First-principles data

- Ta2NbVN4 in P-6m2, no. 187: DFT (PBEsol) average volume per atom 10 Å³ per atom
- Cs2PoI6 in Fm-3m, no. 225: DFT (PBEsol) average volume per atom 45 Å³ per atom; vs experiment: volume = 45.52 Å³/atom (diffraction)
- W3Au in Pm-3n, no. 223: DFT (PBEsol) average volume per atom 16 Å³ per atom
- VMo3 in Immm, no. 71: DFT (r2SCAN) average volume per atom 15 Å³ per atom
- Ti8Si2CN3 in Cm: HSEsol average volume per atom 12 Å³ per atom
- ordered Ge0.8Si0.2 in C2/m, no. 12: GFN1-xTB (tight binding) average volume per atom 24 Å³ per atom
- Mg5SSe4 in Imm2: DFT (r2SCAN) average volume per atom 25 Å³ per atom
- Ti2BN in Cmcm, no. 63: DFT (r2SCAN) average volume per atom 10 Å³ per atom
- BaCa2Mg in P4mm: DFT (r2SCAN) average volume per atom 43 Å³ per atom
- Ba8Cu5AuZn2 in Fmm2: DFT (r2SCAN) (remark: doubtful: it relaxed to a cell whose proportions differ from the given one's by over 8%) average volume per atom 35 Å³ per atom
- Cu4Al in C2/m: PET-OMat-S (machine-learned potential) average volume per atom 13 Å³ per atom
- Ta2NbW9 in Immm, no. 71: DFT (r2SCAN) average volume per atom 16 Å³ per atom
- AgAuInAlTe4 in C2: r²SCAN+D3(BJ) average volume per atom 31 Å³ per atom
- MgSc2Pt2 in P4/mbm, no. 127: TM average volume per atom 19 Å³ per atom
- ordered WAl0.5In0.5O4 in P-3m1, no. 164: PET-OMat-S (machine-learned potential) average volume per atom 18 Å³ per atom
- MoWB in P4/mbm, no. 127: DFT (PBEsol) average volume per atom 12 Å³ per atom
- Ti2Ta2N3 in Fmmm, no. 69: PET-OMat-S (machine-learned potential) average volume per atom 11 Å³ per atom
- Mn3FeC4 in Pmm2, no. 25: DFT (PBEsol) average volume per atom 9 Å³ per atom
- Cr3N in P6322, no. 182: DFT (PBEsol) average volume per atom 10 Å³ per atom
- VMoN2 in Pmm2, no. 25: PET-OMAD-S (machine-learned potential) average volume per atom 9 Å³ per atom
- CsAuC2 in P4/mmm, no. 123: DFT (PBEsol) average volume per atom 29 Å³ per atom
- GaVO4 in Cmcm, no. 63: CHGNet 0.3.0 (machine-learned potential) average volume per atom 12 Å³ per atom
- K2PtSb2 in Cmcm, no. 63: r²SCAN+rVV10 average volume per atom 32 Å³ per atom
- ordered Mg0.2Cd0.8S0.6Se0.4 in Cm, no. 8: DFT (r2SCAN) average volume per atom 26 Å³ per atom